At the PBEsol level, NaLiMnO2 [I212121] shows an atomic volume of 11 Å3/atom.

According to PBE, the titanium niobium indium boride TiNb₂InB₄ [P6̄m2] has a bulk modulus B0 of 200 GPa.

According to HSE06, BST50 [Fm3̄m] has a calculated energy gap of 3.3 eV. In the lab, BaSrTi2O6 (alloy, Pm-3m) shows a band gap of 3.46 eV (film, optical absorption edge).

At the r²SCAN level, the sodium manganese oxide NaMn₃O₆ [P1] shows an enthalpy of formation of -2.0 eV per atom.

At the r²SCAN level, the lanthanum iron silicide LaFe₂Si₃ [Cmcm] shows an atomic volume of 15 Å3/atom.

At the r²SCAN level, the lanthanum palladium phosphide La₂Pd₃P₄ [P4̄m2] shows a net magnetic moment μ of 0.0 μB/atom.

According to r2SCAN+U, α-vanadium(V) oxide [Pmmn] has a D_calc of 3.38 g cm⁻³. As measured, it has a density of 3.36 g/cm³ (orthorhombic).

At the r²SCAN level, sodium magnesium fluoride [Pm3̄m] shows a bulk modulus B0 of 79 GPa. When NaMgF3 (Pnma) is measured, the bulk modulus is 75.6 GPa (single crystal, Brillouin scattering).

According to r²SCAN, CdIrF6 [R-3] has a D_calc of 6.22 g cm⁻³, a signed distance to the hull of all other phases (positive above) of -54 meV/atom and an E_coh of 3.66 eV per atom.

At the r2SCAN+rVV10 level, the strontium osmium phosphide SrOs₂P₂ [I4/mmm] shows a D_calc of 9.56 g cm⁻³, a signed distance to the hull of all other phases (positive above) of -49 meV/atom, an E_coh of 5.98 eV per atom and an electronic DOS g(EF) of 0.34 per eV per atom.

According to r²SCAN, Ca2LuRuO6 [P42/n] has a net magnetic moment μ of 0.0 μB/atom.

According to r²SCAN, intermetallic TaRhSn [P6₃/mmc] has an enthalpy of formation of -0.3 eV per atom.

According to HSE06, Lu2NbO5(OH) [P1] has a calculated energy gap of 5.0 eV.

At the r²SCAN level, intermetallic Yb₃Pt₄ [R3̄] shows a largest site-resolved magnetic moment of 0.50 Bohr magnetons, a net magnetization of 0.13 T, a Fermi-level spin polarization magnitude of 88 % and a lowest energy among non-FM spin configurations, referenced to FM of 2 meV per magnetic atom. As measured, Yb3Pt4 (R-3) has an ordered moment of 0.81 μB (for Yb, unsaturated, as the Néel temperature is 2.4 K, at 1.4 K, by neutron diffraction, on a powder).

According to r²SCAN, intermetallic Hf₂Co [Fd3̄m] (spin-restricted) has an enthalpy of formation of -0.2 eV per atom.

At the r2SCAN+U level, CoMn₂HF₅ [P2/m] shows an atomic volume of 12 Å3/atom.

According to r²SCAN, MnHg [P4/mmm] has a shear modulus μ of 20 GPa and a Young's modulus (Y) of 54 GPa.

At the r2SCAN+rVV10 level, intermetallic CaZn [Cmcm] shows a D_calc of 3.40 g cm⁻³, a signed distance to the hull of all other phases (positive above) of 0 meV/atom, an E_coh of 2.18 eV per atom and an electronic DOS g(EF) of 0.75 per eV per atom. Experimentally, it has a density of 3.23 g/cm³ (CrB type, X-ray density, X-ray diffraction).

At the r2SCAN+rVV10 level, intermetallic NaAcPb₂ [Fm3̄m] shows an atomic volume of 32 Å3/atom.

At the r2SCAN+rVV10 level, Ba6PbGe2 [P-62m] shows an enthalpy of formation of -0.6 eV per atom.

At the HSE06 level, aluminum orthoborate [Pbca] shows a calculated energy gap of 8.4 eV.

According to r2SCAN+U, FeThI₅Cl [P1] has an atomic volume of 43 Å3/atom.

According to r²SCAN, iron arsenide [P6₃/mmc] has a D_calc of 7.21 g cm⁻³, a signed distance to the hull of all other phases (positive above) of 50 meV/atom, an E_coh of 3.82 eV per atom and an electronic DOS g(EF) of 0.73 per eV per atom. In the lab, FeAs (orthorhombic, Pnma) shows a density of 7.85 g/cm³.

According to HSE06, the potassium protactinium selenide KPaSe₃ [Pm3̄m] has a calculated energy gap of 1.6 eV.